{"compound": "rubidium iron bromide (Rb₂Fe₂Br₇)", "space_group": "P1, triclinic", "method": "r²SCAN+U+rVV10", "calculated E_g^dir [eV]": 1.45}
{"compound": "cesium bismuth sulfide (CsBi₂S₄)", "space_group": "P1̄, triclinic", "method": "r²SCAN+rVV10", "formation energy from the elements [eV/atom]": -0.70}
{"compound": "europium platinum hydride (EuPtH₆)", "space_group": "R3̄m, rhombohedral", "method": "r2SCAN meta-GGA", "absolute value of eQV_zz/h at the hydrogen nucleus [MHz]": 0.086, "maximum hydrogen nuclear quadrupole resonance (NQR) frequency [MHz]": 0.069}
{"compound": "magnesium hafnium sulfide (Mg₆HfS₈)", "space_group": "Fm3̄m, cubic", "method": "r²SCAN shifted to the HSE06 gap", "direct absorption edge (α = 10 μm⁻¹) [eV]": 3.72, "direct contribution to the absorption coefficient at 589 nm [per μm]": 0.00, "ideal solar cell efficiency for a 0.5 μm thick absorber with direct absorption only [%]": 1.6}
{"compound": "strontium aluminum silicide (Sr₂Al₃Si)", "space_group": "R3̄m, rhombohedral", "method": "r2SCAN meta-GGA", "product of resistivity and electron mean free path along the least favourable axis [×10⁻¹⁶ Ω m²]": 20.2}
{"compound": "potassium actinium hafnium oxide (KAcHfO₄)", "space_group": "I4mm, tetragonal", "method": "r2SCAN meta-GGA", "formation energy from the elements [eV/atom]": -3.32}
{"compound": "luzonite-type In₃GaAs₄", "space_group": "P4̄3m, cubic", "method": "HSE06 hybrid DFT", "calculated band gap [eV]": 0.58, "experiment": "In3GaAs4 (alloy, F-43m): band gap 0.57 eV (13 K, photoluminescence)"}
{"compound": "Rb₄P₂S₆·6H₂O", "space_group": "P2₁/c, monoclinic", "method": "r2SCAN meta-GGA", "average electron effective mass [m_0]": 1.50}